First-principles data

Compound & Space group & System & observed & Method & Remark & Maximum zone-center phonon frequency (no LO-TO splitting) [cm⁻¹] \\
\hline
ordered Ge$_{0.25}$Si$_{0.75}$ & P-4m2 & (100) biaxial strain, ε$_∥$ = +2%, ε$_⊥$ = 0 & Ge0.25Si0.75 (diamond-type random alloy, Fd-3m): highest zone-centre phonon = 502 cm⁻¹ (film, 300 K, Raman scattering) & Tersoff (force field) & without LO-TO splitting & 495 \\
AuLi & P63/mmc & - & - & PET-OMat-S (machine-learned potential) & without LO-TO splitting & 321 \\
AgFeMnGe & F-43m & - & - & PET-OMat-S (machine-learned potential) & without LO-TO splitting & 202 \\
PdYKO$_3$ & Imm2 & - & - & PET-OMAD-S (machine-learned potential) & without LO-TO splitting & 626 \\
GaBiS$_3$ & R3c & in the BiInS$_3$ lattice & - & PBEsol & without LO-TO splitting & 291 \\
ordered Hg$_{0.25}$Zn$_{0.75}$Ba$_{0.5}$Ca$_{0.5}$O$_2$ & P4/mmm & - & - & SevenNet-0 (machine-learned potential) & without LO-TO splitting & 610 \\
NaNbS3 & R3c & - & - & MACE-MPA-0+D3(BJ) (machine-learned potential) & without LO-TO splitting & 445 \\
ordered Sn$_{1.5}$Ge$_{0.5}$C & P3m1 & - & - & PET-OMAD-S (machine-learned potential) & without LO-TO splitting & 564 \\
SnCd$_3$Te$_4$ & P4/mmm & - & - & PBE & without LO-TO splitting & 116 \\
ordered In$_{0.5}$Ga$_{0.5}$Bi & P4/mmm & - & - & SevenNet-0 (machine-learned potential) & without LO-TO splitting & 80 \\
rutile TiO2 & P42/mnm & -3% biaxial strain in the (001) plane & unstrained TiO2 (rutile, P42/mnm): highest zone-centre phonon = 826 cm⁻¹ (single crystal, B2g mode) & PBE & without LO-TO splitting & 821 \\
TaHfO$_4$ & I4$_1$/a & - & - & MACE-MPA-0 (machine-learned potential) & without LO-TO splitting & 662 \\
GaAlNP & R3m & at 5 GPa & - & PET-OMat-S (machine-learned potential) & without LO-TO splitting & 538 \\
hexagonal CdTe & P6$_3$mc & - & CdTe (F-43m): highest zone-centre phonon = 141 cm⁻¹ (Raman scattering) & WC & without LO-TO splitting & 156 \\
ordered Sr$_{0.5}$Ca$_{0.5}$NbO$_3$ & P4/mmm & - & - & SevenNet-0 (machine-learned potential) & without LO-TO splitting & 660 \\
CdAu$_3$ & Pm-3m & - & - & PET-OMat-S (machine-learned potential) & without LO-TO splitting & 133 \\
zinc blende SiC & - & under biaxial strain of +0.5% in the (001) plane & unstrained SiC (3C (zinc blende), F-43m): highest zone-centre phonon = 797.5 cm⁻¹ (292 K, FTIR reflectance) & PBEsol & without LO-TO splitting & 781 \\
ordered In$_{0.25}$Ga$_{0.75}$As & Amm2 & (001) biaxial strain, ε$_∥$ = +4.5%, ε$_⊥$ = 0 & - & SevenNet-0 (machine-learned potential) & without LO-TO splitting & 200 \\
Al$_2$GaAs$_2$Sb & P3m1 & - & - & r2SCAN & without LO-TO splitting & 376 \\
ScLuO3 & P21/m & - & - & PBEsol & without LO-TO splitting & 677 \\
ScN & P6$_3$mc & in the InN lattice & ScN (Fm-3m): highest zone-centre phonon = 340.7 cm⁻¹ (film, spectroscopic ellipsometry) & revPBE & without LO-TO splitting & 485 \\
ordered Ga$_{0.75}$Al$_{0.25}$As & P3m1 & ε_[0001] = +1.2%, uniaxial & - & PBEsol & without LO-TO splitting & 358 \\
GaScYN$_3$ & I4mm & in the YScInN$_3$ lattice & - & MACE-MPA-0 (machine-learned potential) & without LO-TO splitting & 577 \\
ordered AlAs$_{0.75}$Sb$_{0.25}$ & Cm & - & - & PBEsol & without LO-TO splitting & 360 \\
Cu$_3$TlO$_2$ & R-3m & - & - & PBE & without LO-TO splitting & 601 \\
BiSbSe2Te & R3m & -1.2% biaxial strain in the (0001) plane & unstrained BiSbSe2Te (R3m): highest zone-centre phonon = 186.6 cm⁻¹ (5 K, polarised Raman scattering) & PET-OMAD-S+D3(BJ) (machine-learned potential) & without LO-TO splitting & 186 \\
NbSi$_4$C$_5$ & P3m1 & - & - & PET-OMat-S (machine-learned potential) & without LO-TO splitting & 848 \\
tetragonal CuI & - & ε_[110] = +2%, uniaxial & unstrained CuI (F-43m): highest zone-centre phonon = 133 cm⁻¹ (single crystal, 80 K, Raman) & r2SCAN+rVV10 & without LO-TO splitting & 149 \\
Sn$_2$NiAg$_5$ & Pm & - & - & PET-OMat-S (machine-learned potential) & without LO-TO splitting & 162 \\
Bi$_2$HfMg & R-3m & - & - & PBE & without LO-TO splitting & 185 \\
AlTaO4 & Cmmm & +1.8% shear strain between [100] and [001] & - & PBE & without LO-TO splitting & 821 \\
Au$_2$SnPr$_2$ & P4/mbm & - & - & PET-OMat-S (machine-learned potential) & without LO-TO splitting & 135 \\